Computed values

At the r²SCAN+U level, Mn₃Cr₃O₈ [C2/m, no. 12] shows an atomic volume of 10.9 A^3/atom.
At the r²SCANh level, Mg2SnGeN4 [Pmn21] shows an atomic volume of 12.6 A^3/atom.
At the DFT-r2SCAN level, Sc₃IrAl₃Si₂ [P6̄2m, no. 189] shows an atomic volume of 17.1 A^3/atom.
At the DFT-r2SCAN level, spinel NiRh₂S₄ shows an atomic volume of 16.2 A^3/atom.
According to DFT-r2SCAN, CaMnTe₂ [P4̄m2, no. 115] has an atomic volume of 37.4 A^3/atom.
At the DFT-HSE06 level, NaGaW₂O₈ [P2/c, no. 13] shows an atomic volume of 11.6 A^3/atom.
In experiments on PbIn2S4 (Pnma), the volume is 22.13 Å³/atom (diffraction). At the DFT-r2SCAN level, PbIn₂S₄ [C2/m, no. 12] (spin polarisation off) shows an atomic volume of 25.1 A^3/atom.
At the HSEsol level, Tl5NdS4 [C2/m] shows an atomic volume of 29.1 A^3/atom.
At the r²SCAN0 level, AlSiO3 [P-31m] shows an atomic volume of 10.6 A^3/atom.
According to DFT-r2SCAN, Ti4CN [P21/c] has an atomic volume of 12.7 A^3/atom.
At the DFT-r2SCAN level, AlGeTe [R-3m] shows an atomic volume of 29.1 A^3/atom.
According to DFT-r2SCAN, TbCu4Hg [F-43m] has an atomic volume of 15.2 A^3/atom.
According to DFT-r2SCAN, HfPd₅ [Cmmm, no. 65] has an atomic volume of 15.6 A^3/atom.
At the r²SCAN+rVV10 level, CsTlSiS₃ [C2/m, no. 12] shows an atomic volume of 29.5 A^3/atom.
According to DFT-r2SCAN, Pd5CdAs [P4/mmm] has an atomic volume of 16.2 A^3/atom.
According to DFT-r2SCAN, Ga₃BN₄ [Cm, no. 8] has an atomic volume of 9.9 A^3/atom.
In experiments on CdS (F-43m), the volume is 24.81 Å³/atom (diffraction). At the DFT-HSE06 level, hawleyite (CdS) shows an atomic volume of 25.5 A^3/atom.
According to DFT-r2SCAN, KSrYWO₆ [F4̄3m, no. 216] has an atomic volume of 14.2 A^3/atom.
At the DFT-r2SCAN level, SmAgIn₂ [P4/mbm, no. 127] shows an atomic volume of 24.0 A^3/atom.
In experiments on PdTe2 (P-3m1), the volume is 23.90 Å³/atom (113 K, diffraction). According to vdW-DF-cx, PdTe₂ [P3̄m1, no. 164] has an atomic volume of 24.1 A^3/atom.
At the r²SCAN+U level, Bi2NiO6 [P42/mnm] shows an atomic volume of 12.6 A^3/atom.
At the DFT-r2SCAN level, CuTaO3 [R-3c] shows an atomic volume of 11.0 A^3/atom.
According to r²SCAN+rVV10, La₃RuAg [Pnma, no. 62] has an atomic volume of 28.7 A^3/atom.
According to r²SCAN+U, LiBaCu4V3O13 [P21/m] has an atomic volume of 12.1 A^3/atom.
At the r²SCAN+U level, AgUF₆ [P4₂/mcm, no. 132] shows an atomic volume of 16.0 A^3/atom.
At the DFT-r2SCAN level, Ti2GeSi3 [C2221] shows an atomic volume of 14.4 A^3/atom.
According to r²SCAN+rVV10, TcIn [I4/mmm] has an atomic volume of 18.6 A^3/atom.
At the DFT-r2SCAN level, Ba4Nb2WO12 [R-3m] shows an atomic volume of 14.4 A^3/atom.
At the DFT-r2SCAN level, Y₃CrO₆ [R3̄, no. 148] shows an atomic volume of 13.4 A^3/atom.
As measured, HfV2 (Fd-3m) has a volume of 16.54 Å³/atom (diffraction). According to DFT-PBEsol, cubic Laves phase HfV₂ has an atomic volume of 15.7 A^3/atom.
When NiWO4 (P2/c) is measured, the volume is 10.65 Å³/atom (diffraction). At the r²SCAN+U level, NiWO4 [P2/c] shows an atomic volume of 10.7 A^3/atom.
At the r²SCAN+rVV10 level, Sc4P3S [Cmmm] shows an atomic volume of 18.4 A^3/atom.